Computed values

GGA-PBEsol gives C54-TiSi2 a density of states within about 0.2 eV of the Fermi level of 0.367 states/eV per atom, a Drude plasma energy (mean over directions) of 5.156 eV and a resistivity times mean free path, ρλ (mean over directions) of 12.12 10⁻¹⁶ Ω m². As measured, it has a plasma energy of 4.2 eV (Drude fit to optical constants). r2SCAN-L predicts that Ta4WRu3 (I4/mmm, No. 139) has a density of states within about 0.2 eV of the Fermi level of 0.848 states/eV per atom. r2SCAN+rVV10 gives L12 Fe3Ga (Pm-3m, No. 221) (+1.5% shear strain between [001] and [110]) a density of states within about 0.2 eV of the Fermi level of 0.389 states/eV per atom, a mean Fermi velocity of 3.566 10⁵ m/s, a spin polarisation near the Fermi level of -46.17 %, a largest spin moment on one atom of 2.542 μB, an energy relative to the unstrained cell of 1.132 meV/atom and a shear stress of 2.045 GPa. When unstrained Fe3Ga (Fm-3m) is measured, the ordered moment is 1.7 μB (for Fe). optB88-vdW gives Hf2BiN (P63/mmc, No. 194) a density of states within about 0.2 eV of the Fermi level of 0.515 states/eV per atom. GGA-PBEsol predicts that ordered GaTe0.5Se0.5 (R-3m, No. 166) (+4.5% shear strain between [11-20] and [1-100]) has a density of states within about 0.2 eV of the Fermi level of 0.398 states/eV per atom, a mean Fermi velocity of 9.429 10⁵ m/s, an energy relative to the unstrained cell of 4.010 meV/atom and a shear stress of 1.185 GPa. r²SCAN gives AuAg3 (I4/mmm, No. 139) (-1% biaxial strain in the (001) plane) a density of states within about 0.2 eV of the Fermi level of 0.250 states/eV per atom, a mean Fermi velocity of 13.41 10⁵ m/s, an energy relative to the unstrained cell of 1.187 meV/atom and a mean in-plane stress, positive in tension of -1.060 GPa. r²SCAN gives TaRuIrCu (Pmmm, No. 47) a density of states within about 0.2 eV of the Fermi level of 0.877 states/eV per atom, a mean Fermi velocity of 2.844 10⁵ m/s, a Drude plasma energy (mean over directions) of 4.619 eV and a resistivity times mean free path, ρλ (mean over directions) of 9.377 10⁻¹⁶ Ω m². GGA-PBEsol predicts that ordered Zr0.5Ti0.5N (P-6m2, No. 187) has a density of states within about 0.2 eV of the Fermi level of 0.274 states/eV per atom, a mean Fermi velocity of 4.286 10⁵ m/s, a Drude plasma energy (mean over directions) of 4.445 eV, a Drude plasma energy (in the basal plane) of 3.485 eV, a Drude plasma energy (along c) of 5.915 eV and a resistivity times mean free path, ρλ (mean over directions) of 14.12 10⁻¹⁶ Ω m².